{"formula": "TiSn3O8", "sg": "Cmmm", "case": "neutral H interstitial, 24-atom cell, from the pure elements", "xc": "MACE-MPA-0 (machine-learned potential)", "formation energy E_f [eV]": -0.27}
{"formula": "trigonal K3NaAu8", "sg": "P3m1, No. 156", "xc": "PBE", "formation energy per atom [eV per atom]": -0.31}
{"formula": "Al3InP2AsSb", "sg": "Pmm2", "xc": "GFN1-xTB (tight binding)", "atomic volume [Å^3/atom]": 23.2}
{"formula": "monoclinic Fe4Co", "sg": "C2/m, No. 12", "case": "(100) surface, 5.7 Å film", "xc": "PBEsol", "work function φ [eV]": 4.20}
{"formula": "monoclinic Ge4SSe2Te", "sg": "Pm, No. 6", "case": "neutral Ge vacancy (next to 2 Se and 1 Te), 32-atom cell, from the pure elements", "xc": "rSCAN", "remark": "doubtful: it includes the strain energy of another functional's geometry", "formation energy E_f [eV]": 0.96}
{"formula": "monoclinic SnSe2O6", "sg": "P21/c, No. 14", "xc": "PBEsol", "calculated energy band gap [eV]": 3.23}
{"formula": "monoclinic Sn3Ge6Si", "sg": "Cm, No. 8", "case": "neutral Sn vacancy (site 2 of 3), 30-atom cell, from the pure elements", "xc": "PET-MAD-S 1.6 (machine-learned potential)", "formation energy E_f [eV]": 2.42}
{"formula": "orthorhombic TaTiSi4", "sg": "F222, No. 22", "case": "(110) surface, 4.1 Å film", "xc": "PBE", "average DOS within approximately ±0.2 eV of the Fermi level [states/eV per atom]": 0.686}
{"formula": "tetragonal RbGaF4", "sg": "I-4m2, No. 119", "case": "(100) surface, 3.7 Å film", "xc": "LDA", "surface energy σ [J/m²]": 0.20}
{"formula": "tetragonal Mg2ZnO3", "sg": "I4/mmm, No. 139", "case": "(001) surface, 6.3 Å film", "xc": "PBE0@PBE", "calculated smallest direct gap [eV]": 5.383}
{"formula": "hexagonal LaYAuCuO4", "sg": "P-6m2, No. 187", "xc": "HSE03", "calculated largest spacing between adjacent energy levels near the Fermi level [eV]": 3.313, "calculated E_gap (HOMO-LUMO) [eV]": 3.313}
{"formula": "rhombohedral Ba2N", "sg": "R-3m, No. 166", "case": "(11-20) surface, 7.9 Å film", "xc": "LDA", "surface energy σ [J/m²]": 0.57}
{"formula": "orthorhombic GeTiO4", "sg": "Cmmm, No. 65", "xc": "PET-OMAD-S (machine-learned potential)", "atomic volume [Å^3/atom]": 9.9}
{"formula": "rhombohedral Hf4WC5", "sg": "R-3m, No. 166", "case": "neutral Hf vacancy (site 1 of 2), 30-atom cell", "xc": "r2SCAN", "average DOS within approximately ±0.4 eV of the Fermi level [states/eV per atom]": 0.262}
{"formula": "cubic TiS2", "sg": "Fd-3m, No. 227", "case": "(001) surface, 12.0 Å film", "xc": "PBE", "surface energy σ [J/m²]": 0.36}
{"formula": "hexagonal La3ScGe3", "sg": "P-6m2, No. 187", "case": "(11-20) surface, 11.7 Å film", "xc": "PW91", "average DOS within approximately ±0.2 eV of the Fermi level [states/eV per atom]": 0.657}
{"formula": "cubic YAuPb", "sg": "F-43m, No. 216", "case": "(110) surface, 9.5 Å film", "xc": "r2SCAN", "remark": "doubtful: it includes the strain energy of another functional's geometry", "surface energy σ [J/m²]": 1.15}
{"formula": "monoclinic Cs2BiSbO4", "sg": "C2, No. 5", "xc": "PBEsol", "average high-frequency dielectric constant": 3.667}
{"formula": "Bi2Te3", "sg": "R-3m", "xc": "HSE06@PBE", "calculated energy band gap [eV]": 0.54, "lab value": "band gap = 0.17 eV (rhombohedral tetradymite)"}
{"formula": "wurtzite ZnSe", "sg": "P63mc", "case": "(10-10) surface, 10.5 Å film", "xc": "LDA", "calculated smallest direct gap [eV]": 1.732, "lab value": "bulk ZnSe (wurtzite, P63mc): band gap = 2.8 eV"}
{"formula": "monoclinic WTiMo2Te8", "sg": "Cm, No. 8", "case": "neutral Mo vacancy, 24-atom cell, from the pure elements", "xc": "rVV10", "formation energy E_f [eV]": 2.50}
{"formula": "tetragonal CdZnSe2", "sg": "P-4m2, No. 115", "xc": "PET-OMat-S+D3(BJ) (machine-learned potential)", "atomic volume [Å^3/atom]": 25.5}
{"formula": "rocksalt YBi", "sg": "Fm-3m, No. 225", "xc": "vdW-DF-cx", "average DOS within approximately ±0.2 eV of the Fermi level [states/eV per atom]": 0.148}
{"formula": "alpha-MoSi2", "sg": "I4/mmm", "case": "(001) surface, 11.7 Å film", "xc": "PBEsol", "work function φ [eV]": 4.47, "lab value": "MoSi2 (I4/mmm): work function = 4.73 eV"}
{"formula": "ScBS3", "sg": "R-3c", "xc": "MACE-MPA-0 (machine-learned potential)", "atomic volume [Å^3/atom]": 19.3}
{"formula": "orthorhombic FeCoB", "sg": "Fmmm, No. 69", "case": "neutral B vacancy, 36-atom cell, from the pure elements", "xc": "PBEsol", "formation energy E_f [eV]": 1.57}
{"formula": "Fe3Ni2", "sg": "R-3m", "case": "(0001) surface, 8.2 Å film", "xc": "PBEsol", "remark": "doubtful: it includes the strain energy of another functional's geometry", "surface energy σ [J/m²]": 2.56}
{"formula": "orthorhombic InGaAlAs3", "sg": "Imm2, No. 44", "case": "(010) surface, 10.4 Å film", "xc": "PBE", "surface energy σ [J/m²]": 0.56}
{"formula": "monoclinic ScVAs2Br2", "sg": "Pm, No. 6", "case": "ultrathin sheet, 2 layers", "xc": "rev-vdW-DF2", "remark": "doubtful", "valence band maximum below the vacuum level [eV]": 5.17}
{"formula": "Cd2VAsO7", "sg": "Cm", "case": "neutral H interstitial, 33-atom cell", "xc": "LDA", "remark": "doubtful", "maximum local spin moment [Bohr magnetons]": 0.766}
{"formula": "zincblende AlP", "sg": "F-43m, No. 216", "case": "(110) surface, 7.8 Å film", "xc": "PW91", "CBM depth below vacuum [eV]": 4.22}
{"formula": "trigonal FeCo2", "sg": "P-3m1, No. 164", "case": "(0001) surface, 6.1 Å film", "xc": "PBEsol", "magnetic moment per atom [μB per atom]": 1.94}